First-principles data

## ordered Sn₀.₅Ge₀.₂₅Si₀.₂₅ (R3m, rhombohedral), (0001) plane strained biaxially by -1.5%
LDA results
volume: 26.8 Å³ per atom

## InTe (R3m, rhombohedral), (0001) plane strained biaxially by -4.5%
rev-vdW-DF2 results
volume: 34.0 Å³ per atom
experiment: unstrained InTe (Fm-3m): volume 29.22 Å³/atom (diffraction)